Task: estimate the B3PW91 result for ordered Ge0.875Si0.125 (Pm).
Answer: calculated width of the largest electronic gap close to E_F 1.093 eV and calculated energy separation between the highest filled and lowest empty states 1.093 eV

Task: estimate the HSE06+D3 result for Ca4S3OCl4 (C2) (remark: doubtful: the cell and its end members may not have kept one structure).
Answer: alloy formation enthalpy from the C2/m parent compounds CaOCl and CaSCl -4.593 meV per atom

Q: What does r2SCAN+SOC give for an AuAg8(100) slab (I4/mmm) (t_film = 17.2 Å)?
A: The work function is 4.16 eV.

Q: What does DFT-PBEsol give for a Co3Si(100) slab (I4/mmm) (t_film = 7.1 Å)?
A: The net magnetic moment μ is 0.83 μB/atom.

Q: What does vdW-DF-C09 give for Ba2CaMgPt4Ga4 (C2/m) (remark: doubtful: it includes the strain energy of another functional's geometry)?
A: The alloy formation enthalpy from the P-3m1 parent compounds BaCaPt2Ga2 and BaMgPt2Ga2 is 7.667 meV per atom.

Task: estimate the DFT-PBEsol result for Zn incorporated on the Ga sublattice (3-fold site) in BaMg2Ga6 (Immm) (1 out of 24).
Answer: N(E) within ~0.4 eV of E_F 0.345 states/eV per atom

Task: estimate the DFT (r2SCAN) result for a WMo2Si6(010) slab (Fmmm) (t_film = 7.8 Å).
Answer: N(E) within ~0.2 eV of E_F 0.456 states/eV per atom

Q: What does DFT-PBEsol give for HfIrAl5 (P4/mmm)?
A: The N(E) within ~0.4 eV of E_F is 0.343 states/eV per atom.

Q: What does hybrid DFT (HSE06) give for a V4NiGa(010) slab (Cmmm) (t_film = 18.6 Å)?
A: The N(E) within ~0.2 eV of E_F is 0.641 states/eV per atom.

Q: What does DFT (r2SCAN) give for Al incorporated on the Zn sublattice (site 3 of 8) in ordered ZnS0.5Se0.5 (P1) (1 out of 16)?
A: The lattice parameter along the a axis is 3.961 Å, the lattice parameter b is 7.507 Å, the cell length c is 12.12 Å, the average distance from the dopant site to its 4 nearest neighbors is 2.338 Å and the relative variation of the volume per atom is 1.149 %.

Q: What does hybrid DFT (HSE06) give for W incorporated on the Nb sublattice (site 2 of 2) in Ta2Nb3VN6 (P-6m2) (1 out of 12)?
A: The energy of substitution is 2.18 eV.

Q: What does HSE06+D3(BJ) give for neutral antisite Sb on the Bi sublattice (site 2 of 4) in Bi4Sb2Se3Te6 (P3m1) (45-atom simulation cell, with respect to the elemental phases) (remark: doubtful: it includes the strain energy of another functional's geometry)?
A: The defect formation energy is 0.40 eV.

Q: What does hybrid DFT (HSE06) give for an ordered Mg0.5Zn0.5Se(110) slab (Pna2_1) (t_film = 10.7 Å)?
A: The calculated VBM–CBM gap is 2.89 eV.

Task: estimate the PET-OMAD-S (machine-learned potential) result for a SrPd2Al(10-10) slab (P6_3/mmc) (t_film = 3.8 Å).
Answer: surface formation energy 1.31 J m⁻²

Q: What does DFT (LDA) give for the neutral C interstitial in Ba2Au3Si (Pmm2) (supercell size: 24 atoms)?
A: The N(E) within ~0.4 eV of E_F is 0.493 states/eV per atom.

Task: estimate the HISS result for a CoPt2Ni4(100) slab (C2/m) (t_film = 8.4 Å) (remark: doubtful).
Answer: work function 4.64 eV

Task: estimate the hybrid DFT (HSE06) result for Li incorporated on the Ge sublattice in GeSe2 (germanium(IV) selenide) (I-42d) (1 out of 10) (remark: doubtful: it includes the strain energy of another functional's geometry).
Answer: energy of substitution 2.24 eV

Q: What does DFT-PBEsol give for chalcopyrite zinc tin diarsenide?
A: The C44 is 42.66 GPa, the Poisson's ratio (Hill) is 0.277, the polycrystalline longitudinal sound velocity is 4.348 km/s, the polycrystalline transverse sound velocity is 2.417 km/s and the elastic-constant Debye temperature T_D is 274.0 K.
When it is measured, the transverse speed of sound is 2.49 km/s and the Debye temperature is 270 K (from elastic constants).

Task: estimate the PET-MAD-S 1.6 (machine-learned potential) result for the (11-20) surface of LuCuSi (P63/mmc) (8.1 Å film).
Answer: surface formation energy 1.80 J m⁻²

Q: What does hybrid DFT (HSE06) give for a Mn4Co3Ni(100) slab (I4/mmm) (t_film = 6.0 Å) (remark: doubtful: it includes the strain energy of another functional's geometry)?
A: The surface formation energy is 1.37 J m⁻².

Q: What does DFT-PBEsol give for the (001) surface of K2TiBr4I2 (C2/m) (18.7 Å film)?
A: The surface formation energy is 0.06 J m⁻².

Q: What does WC give for a Cu2ZnGeS2Se2(010) slab (Pmn2_1) (t_film = 13.2 Å)?
A: The calculated direct band gap is 0.658 eV.
In the lab, Cu2ZnGeS2Se2 (alloy, I-4) shows a band gap of 1.69 eV (film, external quantum efficiency edge).

Task: estimate the rVV10 result for a sheet of Sn3Se4 (R-3m) (2 layers).
Answer: calculated VBM–CBM gap 0.00 eV

Q: What does SG4 give for ZnSnBi2 (I-42d)?
A: The calculated VBM–CBM gap is 0.00 eV.

Task: estimate the DFT (r2SCAN) result for a Sc2PBi(11-20) slab (R-3m) (t_film = 7.6 Å).
Answer: surface formation energy 1.16 J m⁻²

Task: estimate the DFT-PBEsol result for Cs2AgCl7 (C2/m) (remark: doubtful).
Answer: calculated width of the largest electronic gap close to E_F 0.922 eV

Task: estimate the DFT (r2SCAN) result for the (110) surface of TbHg (Pm-3m) (5.2 Å film).
Answer: work function 3.34 eV

Q: What does hybrid DFT (HSE06) give for Ni incorporated on the Pd sublattice (14-fold site) in MgYPd5P2 (P4/mmm) (1 out of 20)?
A: The N(E) within ~0.4 eV of E_F is 0.189 states/eV per atom.

Q: What does SCAN+rVV10 give for a (110) slab of BaPo (barium polonide) (Fm-3m) (t_film = 12.5 Å) (remark: doubtful: it includes the strain energy of another functional's geometry)?
A: The surface formation energy is 0.62 J m⁻².

Q: What does PET-MAD-S 1.6 (machine-learned potential) give for B incorporated on the N sublattice (next to 3 Hf, 2 Ti and 1 Zr) in Hf5ZrTi2N4 (P1) (1 out of 12)?
A: The energy of substitution is 3.16 eV.

Task: estimate the PET-OMat-S (machine-learned potential) result for a neutral vacant S site in Sr2Sc2Bi2S (I4/mmm) (35-atom simulation cell, with respect to the elemental phases).
Answer: defect formation energy 3.65 eV

Task: estimate the DFT (r2SCAN) result for LaMnAl3 (Pm-3m).
Answer: atomic volume 19.5 Å3/atom